- Mo₃Al₅ [P4/mmm]: PBEsol theoretical density 5.869 g cm⁻³, average distance from each atom to its closest neighbor 2.682 angstrom, a 3.793 angstrom, c-axis length 8.313 angstrom, mean distance d_avg of the 12 nearest atoms from the Mo site 2.768 angstrom
- B1 SrTe, +1.2% isotropic strain within the (111) plane: HSE06@PBE calculated band gap 2.35 eV; vs experiment: unstrained SrTe (Fm-3m): smallest direct gap 3.6 eV (optical spectroscopy)
- TiTaC₂ [P4/mmm], in the ZrTaC₂ lattice: PBEsol DOS within ~0.2 eV of EF 0.332 states/eV per atom, average vF 6.309 10⁵ m/s, free-carrier plasma energy averaged over all directions 5.817 eV, basal-plane Drude plasma energy ħω_p 5.809 eV, Drude ħω_p (c-axis component) 5.832 eV, directionally averaged resistivity–mean free path product 10.07 10⁻¹⁶ Ω m²
- Sc2NiPd [Fm-3m]: LDA formation energy per atom -0.71 eV/atom